DFT results

Ni₃Cu₂Ga in Cmmm; BEEF-vdW (remark: doubtful: it includes the strain energy of another functional's geometry); E_form -0.1 eV per atom
LaYAuZn in P4mm; r²SCAN; E_form -0.6 eV per atom
Rh₅Cu₂ in Immm; r2SCAN+D3(BJ); E_form 0.1 eV per atom
LiNbO3-type MgTiO3 in R3c; r2SCAN+rVV10; E_form -3.3 eV per atom [experiment: MgTiO3 (R-3): formation enthalpy -1570 kJ/mol (298 K, Kubaschewski's thermochemical tables)]
silicon diselenide in P2₁/c; PBEsol (remark: doubtful: it includes the strain energy of another functional's geometry); E_form -0.4 eV per atom [experiment: SiSe2 (Ibam): formation enthalpy -180 kJ/mol (298 K, thermochemical tables)]
Hf₃Nb₃Pd₄Al₆ in Amm2; PET-OMAD-S (machine-learned potential); E_form -0.4 eV per atom
SnSiCo₆Ge₄ in P6/mmm; MS-PBEl (remark: doubtful: it includes the strain energy of another functional's geometry); E_form -0.2 eV per atom
Zr₃Ga₇ in C2/m; PET-OMat-S (machine-learned potential); E_form -0.5 eV per atom